First-principles data

Q: What does DFT-PBE give for Ni3SSe2Si3 [Pmn21]?
A: The shear modulus is 64 GPa and the Young's modulus is 162 GPa.

Task: estimate the r2SCAN+rVV10 result for K2Y3Te4 [P-3m1].
Answer: formation energy -1.41 eV per atom

Task: estimate the DFT-r2SCAN result for B2Co3Ti [P6/mmm].
Answer: calculated band gap 0.00 eV

Q: What does DFT-HSE06 give for BiNaO2 [Cc]?
A: The calculated band gap is 2.24 eV.

Q: What does r2SCAN+D4 give for BiXeF7 [P1]?
A: The density is 4.78 g/cm³ and the energy above competing phases is 49 meV/atom.

Task: estimate the DFT-r2SCAN result for B4CeV [P6/mmm].
Answer: volume 9.8 Å³ per atom

Q: What does DFT-r2SCAN give for MgOs2P2 [I4/mmm]?
A: The volume is 14.9 Å³ per atom.

Task: estimate the DFT-HSE06 result for CoMnF4 [Cmmm].
Answer: calculated band gap 4.70 eV

Task: estimate the DFT-HSE06 result for BiLiYb [Pnma].
Answer: calculated least direct gap 0.40 eV

Q: What does DFT-PBE give for AlGe2Ti5Y2 [I4/mmm]?
A: The largest atomic moment is 0.10 μB, the magnetisation is 0.04 T, the size of the spin polarisation at Fermi level is 1 % and the lead of parallel spins over the best other order is 4 meV per magnetic atom.

Task: estimate the DFT-HSE06 result for GaHfO6Ta [P312].
Answer: calculated band gap 5.10 eV

Task: estimate the DFT-r2SCAN result for AsLa3Sb3Sr2 [P63/mcm].
Answer: largest atomic moment 0.07 μB, magnetisation 0.03 T, size of the spin polarisation at Fermi level 62 % and lead of parallel spins over the best other order 4 meV per magnetic atom

Task: estimate the r2SCAN+U result for CrNaO2 [R3m].
Answer: calculated least direct gap 3.36 eV

Task: estimate the r2SCAN+rVV10 result for AgSbTe2 [R-3m].
Answer: density 7.24 g/cm³, energy above competing phases 11 meV/atom, cohesive energy 2.84 eV/atom and states at Fermi level 0.25 per eV per atom
Experiment gives AgSbTe2 (Fm-3m) a density of 7.12 g/cm³ (composition possibly Ag19Sb29Te52).

Task: estimate the DFT-PBE result for Li2Si2Sr [I4/mmm].
Answer: formation energy -0.32 eV per atom

Task: estimate the r2SCAN+D4 result for NbSeBr [R3m].
Answer: formation energy -1.10 eV per atom

Task: estimate the r2SCAN+rVV10 result for RaCd2As2 [Pnma].
Answer: density 7.22 g/cm³, energy above competing phases -87 meV/atom and cohesive energy 2.83 eV/atom

Task: estimate the DFT-r2SCAN result for CaNi4Mn3O8 [R-3m].
Answer: formation energy -1.68 eV per atom

Q: What does mBJ give for Cd2CsLaTe4 [P3m1]?
A: The calculated excess of the least direct gap over the band gap in mBJ is 0.00 eV.

Q: What does HSE06+D3 give for Bi2O2Se [P-3m1]?
A: The calculated least direct gap is 2.62 eV, the density is 9.46 g/cm³ and the energy above competing phases is 92 meV/atom.

Task: estimate the DFT-r2SCAN result for Fe2Sc3Si3 [Cmcm].
Answer: density 4.29 g/cm³, energy above competing phases 0 meV/atom, cohesive energy 5.10 eV/atom and states at Fermi level 0.35 per eV per atom

Task: estimate the r2SCAN+rVV10 result for C5Cl8N4 [I-4].
Answer: formation energy 0.14 eV per atom

Task: estimate the r2SCAN+rVV10 result for hübnerite (MnO4W).
Answer: density 7.44 g/cm³, energy above competing phases -101 meV/atom and cohesive energy 6.22 eV/atom
In experiments on MnO4W (P2/c), the density is 7.12 g/cm³ (huebnerite, natural mineral).

Q: What does DFT-PBE give for AgCsO [I4/mmm]?
A: The volume is 28.5 Å³ per atom.
Experimentally, AgCsO (I4/mmm) has a volume of 26.96 Å³/atom (diffraction).